Calculated properties

a learned potential, at 300 K with vibrations, on a structure that the potential relaxed and DFT didn't predicts that Ni₂TaTe₂ (Pnma, orthorhombic) has a mean atomic volume at room temperature from a machine-learned force field with lattice vibrations of 19.74 A^3/atom. Experimentally, it has a volume of 19.68 Å³/atom (diffraction).